NaCa2Zn2Ga9 intermetallic [Immm] by DFT (r2SCAN) → E_f -0.3 eV/atom
lanthanum nickel oxide La19Ni11O40 [P1] by r²SCAN+U → E_f -2.9 eV/atom
lanthanum aluminum silicide LaAlSi [I4_1md] by DFT (r2SCAN) → E_f -0.7 eV/atom
TiZnAl2 intermetallic [P4/mmm] by DFT (r2SCAN) → E_f -0.4 eV/atom; vs measured: TiZnAl2 (alloy, Pm-3m): formation enthalpy = -140 kJ/mol, or -0.3628 eV/atom (300 K, direct drop calorimetry)
RaMgGe [P4/nmm] by DFT (r2SCAN) → E_f -0.5 eV/atom
barium tantalum nitride BaTaN2 [P4/nmm] by DFT (r2SCAN) → E_f -1.2 eV/atom
KAcN2H2 [R-3m] by DFT (r2SCAN) → E_f -0.7 eV/atom
Cs2CuSbSe4 [Fddd] by r²SCAN+rVV10 → E_f -0.8 eV/atom